We ran PBEsol on Ba3HfTi2O9 in Cmm2, #35 and found that its bulk modulus is 149 GPa.

When fluorite-type AuGa2 is calculated with r²SCAN+D4, the bulk modulus is 89 GPa.

We ran PET-OMat-S (machine-learned potential) on Al2AsP in P3m1, #156 and found that its bulk modulus is 75 GPa.

When Ge9Si in R3m, #160 is calculated with MACE-MPA-0 (machine-learned potential), the bulk modulus is 75 GPa.

We ran PET-OMAD-S+D3(BJ) (machine-learned potential) on Y2GaAl3N6 in P3m1, #156 and found that its bulk modulus is 210 GPa.

When B2 WMo (P4/mmm starting geometry) is calculated with EAM (force field), the bulk modulus is 295 GPa.

When KGdRu2S6 in P4/mmm, #123 is calculated with PET-OMat-S (machine-learned potential), the bulk modulus is 90 GPa.

We ran MACE-MPA-0 (machine-learned potential) on CoCuAl2 in P4/mmm, #123 and found that its bulk modulus is 157 GPa.

When Hg2Zn5S6Se in R3m, #160 is calculated with Stillinger-Weber (force field), the bulk modulus is 81 GPa.

We ran MACE-MPA-0 (machine-learned potential) on CsLiTa2O6 in Fm-3m, #225 and found that its bulk modulus is 178 GPa.

We ran EAM (force field) on CoPt2Al2 in Imm2, #44 and found that its bulk modulus is 173 GPa.

When Co in Fm-3m is calculated with PBE, the bulk modulus is 204 GPa. Experimentally, it has a bulk modulus of 182 GPa (300 K).

We ran PBEsol on α-quartz germanium(IV) oxide in P3221, #154 and found that its bulk modulus is 38 GPa. Experiment gives GeO2 (P3221) a bulk modulus of 26.5 GPa (quartz structure, isothermal, fitted pressure derivative 16.8, static compression).

We ran MACE-MPA-0 (machine-learned potential) on HfCoPdSi2 in I-4m2, #119 and found that its bulk modulus is 187 GPa.

We ran PET-OMAD-S (machine-learned potential) on Ag2HfMoO6 in R-3, #148 and found that its bulk modulus is 182 GPa.

When GaAl2Sb3 in I-4m2, #119 is calculated with PBEsol, the bulk modulus is 53 GPa.

When MgZnTi2O6 in Cm, #8 is calculated with MACE-MPA-0 (machine-learned potential), the bulk modulus is 107 GPa.

When niobium(IV) sulfide (NbS2) in P-3m1, #164 is calculated with PBE+D3(BJ), the bulk modulus is 54 GPa. Experiment gives NbS2 (3-layer polytype, R3m) a bulk modulus of 57 GPa (powder X-ray diffraction in a diamond anvil cell to 14 GPa).

We ran SevenNet-0 (machine-learned potential) on Ba4SrO5 in I4/mmm, #139 and found that its bulk modulus is 66 GPa.

We ran GFN1-xTB (tight binding) on metallic silver (Ag) in Fm-3m, #225 and found that its bulk modulus is 113 GPa. Experiment gives it a bulk modulus of 100.7 GPa (300 K).

We ran r²SCAN+D3(BJ) on HfPtS4 in P3m1 (on the lattice of HfSnS4) and found that its bulk modulus is 25 GPa.

We ran PBE+D3(BJ) on ScSbSe3 in R3m and found that its bulk modulus is 40 GPa.

We ran PBE on W in Im-3m and found that its bulk modulus is 305 GPa. When it is measured, the bulk modulus is 323.2 GPa (300 K).

We ran PET-OMat-S (machine-learned potential) on cubic hafnium(IV) oxide in Fm-3m, #225 and found that its bulk modulus is 247 GPa. When HfO2 (PbCl2 type, Pnma) is measured, the bulk modulus is 340 GPa.

When B1 potassium iodide is calculated with PBEsol, the bulk modulus is 12 GPa. Experimentally, KI (Fm-3m) has a bulk modulus of 11.7 GPa (rocksalt, 293 K).

When tetragonal bismuth(III) oxybromide is calculated with CHGNet 0.3.0+D3(BJ) (machine-learned potential), the bulk modulus is 28 GPa.

We ran MACE-MPA-0 (machine-learned potential) on NiAg2 in Immm, #71 and found that its bulk modulus is 106 GPa.

When Li2TaNbO6 in R-3, #148 is calculated with PBEsol, the bulk modulus is 149 GPa.

When Pd4GeSi in C2/m, #12 is calculated with MACE-MPA-0 (machine-learned potential), the bulk modulus is 140 GPa.

When RuCoAl2 in P4/mmm, #123 is calculated with PBE, the bulk modulus is 188 GPa.

When Li4PdCdIn2 in R3m, #160 is calculated with PET-OMAD-S (machine-learned potential), the bulk modulus is 52 GPa.

We ran PBEsol on YSc2Ga2N5 in R-3m, #166 and found that its bulk modulus is 204 GPa.